Calculated properties

According to r2SCAN+rVV10, Ga2Se3 (space group I41md) has a bulk modulus B of 28.4 GPa. Experiment gives Ga2Se3 (Cc) a bulk modulus of 51 GPa (powder, high-pressure X-ray diffraction).
At the r²SCAN level, YRh2Zn (space group P4/mmm) shows a real part ε1 of the complex permittivity for 633 nm light of -0.12 and an imaginary permittivity ε″ at 633 nm of 19.
According to r2SCAN+rVV10, Tl4GeBr6 (space group P4/mnc) has a ΔHf of -0.86 eV atom⁻¹.
According to r2SCAN+U, TiNbO4 (space group I4_1md) has a maximum local spin magnetic moment μ_spin within a sphere of 0.65 μ_B and a ΔE (lowest non-altermagnetic order minus lowest altermagnetic order) of -15 meV per magnetic atom.
According to r²SCAN, FePt12Cu3 (space group P4/mmm) has a G-modulus of 79.9 GPa, an E of 216 GPa, a transverse contraction ratio of 0.35, a calculated density of 18.5 g/cm3, a bulk modulus B of 245 GPa and a Ranganathan–Ostoja-Starzewski anisotropy index of 0.47.
According to r2SCAN+rVV10, ordered Cs2K0.5Na0.5Sb (space group P-6m2) has an ab-plane hole mass of 2.7 m_0 and a hole eff. mass (c direction) of 6.3 m_0.
At the r²SCAN level, BaAu10In (space group Pmmm) shows an unscreened Drude plasma frequency ħω_p of 4.54 eV, a lowest bare plasma energy over all polarisations of 3.93 eV, a −ε1/ε2 at 633 nm of 0.57, a solar absorptivity of the opaque material of 35 %, a daylight transmittance of a 10 nm film of 35 % and a hyperbolic window width of 0.00 eV.
According to r²SCAN, FeSi-type PdAl has a bulk elastic modulus of 166 GPa.
At the r2SCAN+rVV10 level, C36H30As2N2O4Pd (space group P-1) shows a number of 2p electrons per carbon atom in filled states of 2.9, a normalized first moment of the occupied C 2p projected density of states about the VBM of -4.31 eV, a number of 4s electrons per arsenic atom in filled states of 1.3, a normalized first moment of the occupied As 4s projected density of states about the VBM of -10.80 eV, a number of 4p electrons per arsenic atom in filled states of 2.7 and a normalized first moment of the occupied As 4p projected density of states about the VBM of -3.44 eV.
According to r²SCAN, SrPt2As2 (space group P2_1/c) has a volume per atom of 20.0 Å³ per atom.
At the r2SCAN+rVV10 level, Cs2Bi2US6 (space group C2/m) shows a number of 5p electrons per cesium atom in filled states of 6.0, a normalized first moment of the occupied Cs 5p projected density of states about the VBM of -8.99 eV, a number of 6s electrons per bismuth atom in filled states of 2.0, a normalized first moment of the occupied Bi 6s projected density of states about the VBM of -10.44 eV, a number of 6p electrons per bismuth atom in filled states of 2.1 and a number of 6d electrons per uranium atom in filled states of 2.3.
At the HSE level, Rb2CoF6 (space group Fm-3m) shows a theoretical bandgap energy of 3.97 eV.